Computed values

crystal	symmetry	case	experiment	theory	remark	result
SnO2	C2	+2% biaxial strain in the (001) plane	unstrained SnO2 (P42/mnm): volume = 11.91 Å³/atom (diffraction)	PET-OMAD-S (machine-learned potential)	-	volume 27 Å³ per atom
zincblende ZnS	No. 216	uniaxial [111] strain of +0.75%	unstrained ZnS (F-43m): static permittivity = 8.9 (300 K, oscillator fit to infrared reflectivity)	DFT (PBEsol)	-	static dielectric constant 9
AuAgRbCsCl<sub>6</sub>	No. 216	-	-	DFT (r2SCAN)	-	volume 27 Å³ per atom
SnCdCu<sub>2</sub>O<sub>4</sub>	No. 164	+1.6% (11-20) biaxial strain	-	MACE-MPA-0 (machine-learned potential)	-	energy relative to the unstrained cell 4.420 meV/atom; mean in-plane stress, positive in tension 2.908 GPa
ordered SnI<sub>1.5</sub>Br<sub>1.5</sub>	No. 6	-	-	PBE+D3(BJ)	-	density 4.868 g/cm³; mean distance to the nearest neighbour 2.886 Å; lattice constant a 6.860 Å; lattice constant b 7.001 Å; lattice constant c 6.979 Å; β of the conventional cell 119.2 °
ZrAl<sub>2</sub>SrO<sub>6</sub>	No. 155	pressure: 16 GPa	-	DFT (PBE)	-	calculated band gap 3.7 eV
rocksalt YSb	No. 225	in the YBi lattice	-	DFT (PBEsol)	-	density of states within about 0.2 eV of the Fermi level 0.146 states/eV per atom
HfFeF<sub>7</sub>	No. 11	-	-	PBE+U	-	lattice constant a 5.442 Å; lattice constant b 5.499 Å; lattice constant c 8.792 Å; β of the conventional cell 98.10 °
Sc<sub>3</sub>InO<sub>6</sub>	No. 8	-	-	SevenNet-0 (machine-learned potential)	without LO-TO splitting	highest zone-center phonon 635 cm⁻¹
TaNb<sub>2</sub>TiC<sub>4</sub>	No. 10	+0.8% (010) biaxial strain	-	optB86b-vdW	-	calculated band gap 0.0 eV
ZrSSe	No. 156	-	ZrSSe (alloy, P-3m1): band gap = 1.32 eV (optical absorption)	TPSS	-	calculated band gap 0.7 eV
ordered Zr<sub>0.125</sub>Ti<sub>0.875</sub>Si	No. 47	-	-	DFT (PBE)	-	density of states within about 0.4 eV of the Fermi level 0.566 states/eV per atom
rutile GeO<sub>2</sub>	-	pressure: 6 GPa	GeO2 (rutile-type, P42/mnm) at ambient pressure: highest zone-centre phonon = 873 cm⁻¹ (300 K, micro-Raman spectroscopy)	PET-MAD-S 1.6 (machine-learned potential)	without LO-TO splitting	highest zone-center phonon 873 cm⁻¹
Co<sub>3</sub>Rh	No. 65	-	-	MACE-MPA-0 (machine-learned potential)	-	volume 12 Å³ per atom
Sn<sub>2</sub>MoS<sub>2</sub>Se<sub>4</sub>	No. 164	pressure: 1.5 GPa	-	rev-vdW-DF2	-	density of states within about 0.2 eV of the Fermi level 0.223 states/eV per atom
CsRbSn2Br6	P4/mmm	+3% biaxial strain in the (100) plane	-	DFT (r2SCAN)	-	mean in-plane stress, positive in tension 1.381 GPa